Simulation summary

r²SCAN run on MnFePtNi3 [P4mm] (remark: doubtful: it includes the strain energy of another functional's geometry) finished: energy of formation = -0.12 eV/atom
GAM run on tetragonal CeCoSb2 [P4/nmm] finished: net moment = 0.44 μB/atom
vdW-DF3-opt2 run on tetragonal In3Sn [P4/mmm], lead atom occupying a tin lattice site, substitution level 1/8 finished: substitution energy = -0.04 eV
r²SCAN run on tetragonal ordered Ta0.5Nb0.5SiP [P4mm], arsenic atom occupying a phosphorus lattice site (next to 4 Nb, 4 P and 1 Ta), substitution level 1/16 finished: lattice constant a = 3.431 Å, lattice constant c = 7.744 Å, mean distance from the doped site to its 9 nearest neighbours = 2.788 Å, change in volume per atom = 0.420 %
LDA run on orthorhombic TiNi5 [Cmmm], (010) surface, 21.1 Å slab finished: work function = 4.45 eV
HISS run on TaMo2S6, sheet finished: work function = 6.25 eV
HLE17 run on rhombohedral Mg2YBiO6 [R3], tungsten atom occupying a bismuth lattice site, substitution level 1/4 finished: net spin moment of the cell = 0.920 μB, largest spin moment on one atom = 0.056 μB
GGA-PBEsol run on BiSeBr, neutral Se vacancy in a sheet, 36-atom cell, from the pure elements finished: defect formation energy = 1.84 eV
HSE06 run on hexagonal Y5Ge3C [P63/mcm], arsenic atom occupying a germanium lattice site, substitution level 1/12 finished: density of states within about 0.4 eV of the Fermi level = 0.372 states/eV per atom
HISS run on monoclinic BaIrO3 [C2/m], Au substituting for Ir (site 4 of 4), 1 in 6 finished: net spin moment of the cell = 4 μB, largest spin moment on one atom = 0.922 μB
LDA (VWN) run on cubic Sr3AlO [Pm-3m], neutral aluminum vacancy, simulation box of 40 atoms finished: density of states within about 0.4 eV of the Fermi level = 0.590 states/eV per atom
vdW-DF2 run on δ′-Ti2N [I41/amd], arsenic atom occupying a titanium lattice site, substitution level 1/20 finished: density of states within about 0.4 eV of the Fermi level = 0.596 states/eV per atom
r2SCAN+rVV10 run on tetragonal spinel CuCr2O4 finished: spin polarisation near the Fermi level = 99.77 %, largest spin moment on one atom = 2.458 μB; vs expt.: ordered moment 2.61 μB (for Cr, the total of its ferrimagnetic and antiferromagnetic components, at 2 K, by neutron diffraction, on a powder)
r²SCAN run on monoclinic RbScCr2O8 [C2/m], neutral scandium vacancy, 48-atom supercell, elemental reference states (remark: doubtful: the cell, or its vacuum, may be too small for this result) finished: defect formation energy = 14.70 eV
r2SCAN+SOC run on Mg2ZnHgF4 [P2/m] finished: density of states within about 0.4 eV of the Fermi level = 0.116 states/eV per atom
r²SCAN run on triclinic ordered Sc2Hf2.5Zr0.5Co2 [P1] finished: energy of formation = -0.17 eV/atom